Formula, Space group, Case, measured, Theory, Remark, Result
lanthanum platinum borocarbide, "I4/mmm, #139", -, -, TPSS, doubtful: it includes the strain energy of another functional's geometry, enthalpy of formation -0.67 eV/atom
Pd2Be, "I4/mmm, #139", -, -, GGA-PBEsol, -, bulk modulus 194 GPa
galena (lead sulfide), "Fm-3m, #225", at 1 GPa, "PbS (Fm-3m) at ambient pressure: longitudinal speed of sound = 3.75 km/s (298 K); PbS (NaCl type, Fm-3m) at ambient pressure: transverse speed of sound = 1910 m/s, or 1.91 km/s; PbS (cubic NaCl, Fm-3m) at ambient pressure: Debye temperature = 225 K (calorimetric, 3-D Debye fit to heat capacity, 50 K to room temperature)", PET-OMAD-S (machine-learned potential), -, isotropic aggregate V_P 3.400 km/s; polycrystalline shear wave velocity 1.813 km/s; Debye temperature from elastic constants 205.5 K
AlB2-type titanium diboride, -, -, -, GGA-PBEsol, -, electronic density of states near the Fermi level (within about 0.2 eV) 0.130 states/eV per atom; ħω_p (directional average) 3.588 eV; basal-plane Drude plasma energy ħω_p 3.694 eV; Drude plasma frequency for light polarized along c 3.365 eV; mean ρ_0 × λ over crystal directions 22.93 10⁻¹⁶ Ω m²; in-plane ρλ product 21.07 10⁻¹⁶ Ω m²
B1 yttrium monoselenide, -, -, volume = 23.76 Å³/atom (diffraction), GGA-PBEsol, -, cell volume per atom 23.0 A^3/atom
Cd2SSe, "P3m1, #156", -, -, GGA-PBEsol, -, elastic constant C33 88.30 GPa; elastic constant C44 13.63 GPa; Hill-averaged Poisson ratio 0.371; isotropic aggregate V_P 3.841 km/s; polycrystalline shear wave velocity 1.739 km/s; Debye temperature from elastic constants 195.8 K
sphalerite (zinc sulfide), -, at 6 GPa, ZnS (F-43m) at ambient pressure: volume = 19.84 Å³/atom (diffraction), AM05, -, cell volume per atom 18.0 A^3/atom
zinc-blende aluminum phosphide, "F-43m, #216", -, -, GGA-PBEsol, -, G_VRH 45.99 GPa; VRH Young's modulus 117.3 GPa; elastic constant C11 128.3 GPa; elastic constant C12 66.17 GPa; elastic constant C44 59.80 GPa